Calculated properties

PBE0@PBE gives tetragonal GeS2 (I-42d) (-1% biaxial strain in the (110) plane) a computed minimum vertical band gap of 4.401 eV.
PBE0@PBE gives MgAlSe2I (P2/m) (+3.6% shear strain between [001] and [010]) a computed minimum vertical band gap of 2.938 eV.
GGA-PBE gives a 2D slab of Sn₂Ge₂P₂IBr a computed minimum vertical band gap of 1.068 eV.
rVV10+U gives SnZn₂GeO₆ (R3) (-1% biaxial strain in the (0001) plane) a computed minimum vertical band gap of 2.114 eV.
GGA-PBE predicts that Mg2TiSiO6 (R3) (-0.8% biaxial strain in the (10-10) plane) has a computed minimum vertical band gap of 3.438 eV.
HSE06 hybrid DFT gives Zn₂SeS (P3m1) a computed minimum vertical band gap of 2.715 eV.
GGA-PBE gives TiLa₂PbO₆ (R3̄) a computed minimum vertical band gap of 2.230 eV.
r2SCAN meta-GGA predicts that YLaO₃ (P3̄m1) (+1% biaxial strain in the (10-10) plane, other dimensions held) has a computed minimum vertical band gap of 4.439 eV.
GW (G0W0@PBE) gives BiSbO₄ (Cmmm) (+2.4% uniaxial strain along [001]) a computed minimum vertical band gap of 2.525 eV.
GGA-PBE gives B₃PSb₂ (P3m1) (+2% biaxial strain in the (0001) plane, other dimensions held) a computed minimum vertical band gap of 0.713 eV.
r²SCAN0 predicts that ZrSiO₄ (P2) has a computed minimum vertical band gap of 7.437 eV.
GW (G0W0@PBE) gives Ti₂SnPbO₆ (P4/mmm) a computed minimum vertical band gap of 2.236 eV.
r2SCAN meta-GGA predicts that Sn4S5Se3 (Cm) has a computed minimum vertical band gap of 0.922 eV. Measurements on SnS1.25Se0.75 (alloy, P-3m1) find an optical gap of 1.71 eV (300 K, piezoreflectance).
GGA-PBEsol predicts that NbBiCa₂O₆ (I4/m) (on the lattice of Sr2BiNbO6) has a computed minimum vertical band gap of 2.119 eV.
GW (G0W0@PBE) gives wurtzite MgO a computed minimum vertical band gap of 5.679 eV. Experiment gives MgO (NaCl type, Fm-3m) a band gap of 8.0 eV.
GGA-PBEsol predicts that cotunnite-type CaH₂ (Pnma) has a computed minimum vertical band gap of 3.553 eV.
r²SCAN+D3(BJ) gives BiNbC2 (P63mc) (at 1 GPa) a computed minimum vertical band gap of 1.287 eV.
vdW-DF-cx gives SnGeO₃ (C2/m) a computed minimum vertical band gap of 1.106 eV.
r2SCAN meta-GGA gives B₂NP (P3m1) a computed minimum vertical band gap of 1.161 eV.
GGA-PBE gives HfZrTiO6 (P3m1) a computed minimum vertical band gap of 1.975 eV.
r2SCAN meta-GGA gives YIn2AlO6 (R3) a computed minimum vertical band gap of 3.073 eV.
r2SCAN meta-GGA gives LaH₂Cl (P6/mmm) a computed minimum vertical band gap of 2.933 eV.
rev-vdW-DF2 predicts that W3MoTe8 (P-6m2) (+2.4% uniaxial strain along [11-20], other dimensions held) has a computed minimum vertical band gap of 0.798 eV.
HSEsol gives Ti₂ZrPb₃O₉ (P4/mmm) a computed minimum vertical band gap of 2.990 eV.
PBEsol0 gives NbTaLi₂O₆ (R3) (+1.6% biaxial strain in the (0001) plane) a computed minimum vertical band gap of 5.684 eV.
PBE+U gives Zr₂ScKO₆ (Amm2) a computed minimum vertical band gap of 3.642 eV.
r2SCAN meta-GGA gives TiZrPb₂O₆ (Pmm2) a computed minimum vertical band gap of 2.728 eV.
GGA-PBEsol predicts that HfSiC₂ (R3m) (at 3 GPa) has a computed minimum vertical band gap of 1.184 eV.
GGA-PBEsol gives monoclinic ZrO₂ (-1.5% uniaxial strain along [010]) a computed minimum vertical band gap of 3.689 eV. In the lab, unstrained ZrO2 (monoclinic, P21/c) shows a smallest direct gap of 5.3 eV (electron energy loss spectroscopy).
PBE0 gives HfFe₂ZnO₆ (R3) (+2.25% shear strain between [0001] and [11-20]) a computed minimum vertical band gap of 4.402 eV.
r2SCAN meta-GGA predicts that berlinite (AlPO4) (P3121) (-0.8% biaxial strain in the (11-20) plane) has a computed minimum vertical band gap of 6.668 eV.
GGA-PBEsol gives a 2D slab of Pb₂NBr a computed minimum vertical band gap of 1.036 eV.